Computed values

GGA-PBEsol run on GeO4Zr, (001)-oriented film, ≈10 Å thick, O → Se substitution at the outermost O sites finished: ionization potential = 4.85 eV
GGA-PBE run on Al2CaGe2 (space group P-3m1), (11-20) surface plane, 6.3 Å thick finished: calculated band gap = 0.00 eV
PET-MAD-S 1.6 (machine-learned potential) run on AlB2N3 (space group Cm) finished: volume = 9.2 Å³/atom
DFT-LDA run on B6Ca (space group Pm-3m), (110) surface plane, 5.8 Å thick finished: calculated band gap = 0.00 eV [expt.: bulk B6Ca (Pm-3m): band gap 1.0 eV]
GGA-PBE run on Co2Fe3 (space group R-3m) finished: volume = 11.5 Å³/atom
PET-MAD-S 1.6 (machine-learned potential) run on IrRu (space group P4/mmm), neutral Ru antisite on the Ir site (RuIr), 32-atom cell, Ru-rich growth conditions finished: formation energy = 0.15 eV
r²SCAN run on β-NOTa (space group P21/c), (001) surface plane, 7.7 Å thick finished: mean distance to the nearest neighbour = 1.944 Å, distance between the film's outermost nuclei = 7.297 Å, shortest distance between two atoms = 1.905 Å
DFT-LDA run on TiNbO4 (space group Cmmm) finished: volume = 10.7 Å³/atom
GGA-PBEsol run on CNb2 (space group P-3m1), (10-10) surface plane, 10.9 Å thick finished: density of states within about 0.2 eV of the Fermi level = 0.673 states/eV per atom
r2SCAN+D3(BJ) run on Hf2S2SeTe (space group P3m1) finished: lattice constant a = 3.737 Å, lattice constant c = 12.44 Å
PBE+D3(BJ) run on CaI8Pb3 (space group P-3m1) finished: density = 5.617 g/cm³, mean distance to the nearest neighbour = 3.175 Å, lattice constant a = 9.085 Å, lattice constant c = 6.935 Å, mean distance from Pb to its 6 nearest neighbours = 3.236 Å, mean distance from Ca to its 6 nearest neighbours = 3.131 Å
SevenNet-l3i5 (machine-learned potential) run on Al2InO6Sc (space group P21/c) finished: volume = 11.3 Å³/atom
PBE+D4 run on GaAlN2 (space group P3m1), (11-20) surface, 7.9 Å film finished: electron affinity = 3.50 eV
HSE06@PBE run on BiNaS2 (space group R-3m), (11-20) surface plane, 4.1 Å thick finished: calculated band gap = 3.10 eV [expt.: BiNaS2 (alloy, Fm-3m): band gap 1.4 eV (nanostructure, optical absorption)]
GGA-PBEsol run on B2CLuNi2 (space group I4/mmm) finished: volume = 10.3 Å³/atom
GGA-PBEsol run on AgF6Li2 (space group P42/mnm), (100) surface plane, 7.1 Å thick finished: mean distance to the nearest neighbour = 1.890 Å, distance between the film's outermost nuclei = 6.596 Å, shortest distance between two atoms = 1.779 Å
GGA-PBE run on Ga2InN3 (space group Cm) finished: mean distance from Ga to its 4 nearest neighbours = 1.995 Å
optB88-vdW run on rhombohedral Cl3Cr, 2D slab, 1-layer slab finished: magnetic moment = 0.75 μB/atom
r2SCAN+rVV10 run on As4Sc3Th (space group Pm-3m), neutral Sc-site vacancy (VSc), 32-atom host supercell finished: density of states within about 0.4 eV of the Fermi level = 0.175 states/eV per atom
optB86b-vdW run on HfTiSe2Te2 (space group P3m1) finished: density of states within about 0.4 eV of the Fermi level = 0.346 states/eV per atom
optB88-vdW run on AsCuPtS2 (space group Cmc21) (remark: doubtful: the average over energy may be far from the value at the Fermi level itself, and can even change the other way) finished: density of states within about 0.4 eV of the Fermi level = 0.212 states/eV per atom
SCAN run on MgZnO2 (space group P3m1), (11-20) surface, 9.8 Å film finished: electron affinity = 3.39 eV
GGA-PBEsol run on NiO8S2 (space group R3) finished: lattice constant a = 7.902 Å, lattice constant c = 22.04 Å
PW91 run on Bi4GeSnTe8 (space group C2/m), 2D slab, 1-layer slab finished: electron affinity = 4.04 eV
optB88-vdW run on PbSe2Ta (space group P-6m2), As atom occupying a Pb lattice site (AsPb), with 25% arsenic finished: density of states within about 0.4 eV of the Fermi level = 0.337 states/eV per atom
MACE-MPA-0 (machine-learned potential) run on NiTc3 (space group Pm-3m) finished: bulk modulus = 310 GPa
LDA+U run on normal spinel Al2MgO4 finished: volume = 9.3 Å³/atom [expt.: volume 9.45 Å³/atom (diffraction)]
AM05 run on rock-salt NTi (space group Fm-3m), (001) surface plane, 10.5 Å thick finished: density of states within about 0.2 eV of the Fermi level = 0.404 states/eV per atom
rSCAN run on Cd3Se2Te2Zn (space group Cm), (010) surface plane, 4.4 Å thick finished: electron affinity = 3.57 eV
LAK run on O2Si (space group Pna21), (100) surface plane, 10.3 Å thick (remark: doubtful: it includes the strain energy of another functional's geometry) finished: surface energy = 2.18 J/m2 [expt.: O2Si (amorphous): mean surface energy 0.26 J/m² (296 K, total surface energy, anhydrous, heat of solution)]
GGA-PBEsol run on MoP2 (space group Cmc21), (010) surface plane, 22.3 Å thick finished: surface energy = 1.58 J/m2
r²SCAN run on CHfN2Ti2 (space group Imm2), Mo atom occupying a Ti lattice site (MoTi) (site 1 of 2), 1 of 10 replaced finished: density of states within about 0.4 eV of the Fermi level = 0.322 states/eV per atom